Calculated properties

| crystal | space group | case | theory | remark | result | measured |
|---|---|---|---|---|---|---|
| wurtzite ZnSe | P63mc | - | PBE | - | volume per atom 23.6 Å³/atom | volume 22.39 Å³/atom (diffraction) |
| zincblende zinc oxide | - | uniaxial strain ∥ [111]: -3% | PBEsol | - | incompressibility 153 GPa | unstrained ZnO (wurtzite, P63mc): bulk modulus 142.4 GPa |
| silicon carbide (SiC) | P3m1, no. 156 | uniaxial strain ∥ [1-100]: -1% | PBEsol | - | energy difference ΔE with respect to the unstrained lattice 1.527 meV/atom; applied uniaxial stress (σ > 0 for tension) -4.502 GPa | - |
| defect chalcopyrite zinc gallium telluride | I-4, no. 82 | - | PET-OMAD-S (machine-learned potential) | - | volume per atom 29.5 Å³/atom | - |
| NbMo2Pt | P4_2/mmc, no. 131 | - | PBEsol | without LO-TO splitting | ω_max(Γ) 319 1/cm | - |
| hcp titanium | - | -0.8% equibiaxial strain in (0001) | r²SCAN | - | electronic density of states near the Fermi level (within about 0.2 eV) 0.897 states/eV per atom; ⟨v_F⟩ 2.994 10⁵ m/s; Drude plasma energy ħω_p averaged over directions 3.877 eV; Drude ħω_p (ab-plane component) 3.775 eV; c-axis Drude plasma frequency 4.074 eV; mean ρ_0 × λ over crystal directions 12.16 10⁻¹⁶ Ω m² | unstrained Ti (P63/mmc): plasma energy 2.52 eV (Drude fit by eye to infrared optical constants) |
| B3 beryllium telluride | - | +1.6% equibiaxial strain in (001) | GFN1-xTB (tight binding) | - | volume per atom 21.8 Å³/atom | - |
| zincblende zinc sulfide | F-43m, no. 216 | -1% equibiaxial strain in (001) | PBE | - | energy difference ΔE with respect to the unstrained lattice 1.327 meV/atom; ⟨σ_∥⟩ (tension positive) -0.908 GPa | - |